DFT results

| crystal | space group | case | method | remark | volume [Å^3/atom] | expt. |
|---|---|---|---|---|---|---|
| strontium fluorapatite (Sr₅(PO₄)₃F) | - | - | r2SCAN meta-GGA | - | 14.2 | volume 14.05 Å³/atom (diffraction) |
| monoclinic GeVSe₄ | No. 10 | - | r2SCAN+rVV10 | - | 22.2 | - |
| AgCuCdSiS₄ | No. 31 | random solid solution | r2SCAN meta-GGA | - | 20.6 | - |
| CdSeS (S fraction 0.629) | No. 216 | random solid solution | r2SCAN+rVV10 | - | 26.2 | - |
| (In₀.₈₉₆Lu₀.₁₀₄)₂O₃ | No. 206 | random solid solution | r2SCAN meta-GGA | - | 13.2 | - |
| Ba3TiS5 | I4/mcm | - | r2SCAN+rVV10 | - | 27.3 | volume 27.40 Å³/atom (diffraction) |
| Ag2GaAlS4 | I-4 | - | r2SCAN meta-GGA | - | 21.4 | - |
| Lu₂RuSnO₇ | No. 227 | random solid solution | r2SCAN meta-GGA | - | 12.0 | - |
| orthorhombic InSb₃S₆ | No. 36 | - | r2SCAN+rVV10 | - | 26.1 | - |
| tetragonal CaPd₂P₂ | No. 139 | - | r2SCAN meta-GGA | - | 16.6 | - |
| V₀.₅Nb₀.₅Pt₂ | No. 71 | random solid solution | r2SCAN meta-GGA | - | 15.2 | - |
| α-Si₃N₄ | No. 159 | - | r2SCAN meta-GGA | - | 10.4 | volume 10.49 Å³/atom (diffraction) |
| rhombohedral Ag₂RhCl₆ | No. 148 | - | r2SCAN+rVV10 | - | 22.1 | - |
| KHg2RuBr8 | P-1 | - | r2SCAN+rVV10 | - | 29.5 | - |
| Ni0.75Cu0.25Nb2O6 | Pbcn | random alloy | r2SCAN+U | - | 11.2 | - |
| ZnSn₀.₅Si₀.₅P₂ | No. 122 | random solid solution | r2SCAN meta-GGA | - | 20.7 | - |
| Fe₀.₇₅Co₀.₂₅Sn₂ | No. 140 | random solid solution | r2SCAN meta-GGA | - | 19.0 | - |
| (Ga₀.₈₇₅Y₀.₁₂₅)₂O₃ | No. 12 | random solid solution | r2SCAN meta-GGA | - | 11.1 | - |
| orthorhombic CaV₄O₁₀ | No. 39 | - | r2SCAN meta-GGA | - | 12.8 | - |
| wurtzite MgTe | - | - | r2SCAN+rVV10 | - | 33.4 | volume 33.00 Å³/atom (diffraction) |
| VMoO5 | P4/n | - | r2SCAN+U+rVV10 | - | 12.7 | volume 13.30 Å³/atom (diffraction) |
| Nb0.25Ta0.75Al3 | I4/mmm | random alloy | r2SCAN meta-GGA | - | 15.7 | - |
| tetragonal BaSrAu | No. 107 | - | r2SCAN+rVV10 | - | 37.7 | - |
| monoclinic Nb₂P₄O₁₅ | No. 4 | - | r2SCAN meta-GGA | - | 14.1 | Nb2P4O15 (P-1): volume 13.70 Å³/atom (diffraction) |
| HgSeTe (Te fraction 0.762) | No. 154 | random solid solution | r2SCAN+rVV10 | - | 29.8 | - |
| Y3TaO7 | Cmcm | - | r2SCAN meta-GGA | - | 13.2 | Y3TaO7 (C2221): volume 13.17 Å³/atom (diffraction) |
| Cd₀.₇₅V₀.₂₅S | No. 186 | random solid solution | r2SCAN+rVV10 | - | 24.0 | - |
| trigonal NbTeSe | No. 156 | - | r2SCAN+rVV10 | - | 24.5 | - |
| apatite-type Sr₅V₃O₁₂F | - | - | r2SCAN meta-GGA | - | 15.3 | - |
| Ge₀.₂₅Ir₀.₇₅O₂ | No. 136 | random solid solution | r2SCAN meta-GGA | Its Ir was calculated without spin, though such an ion may have a moment. In our three tests the state with spin was the lower, so these values may be a wrong state's | 10.3 | - |
| triclinic TlHgF₆ | No. 2 | - | r2SCAN+rVV10 | - | 15.0 | - |
| Sr2ZnWO6 | P21/c | - | r2SCAN meta-GGA | - | 12.5 | volume 12.52 Å³/atom (diffraction) |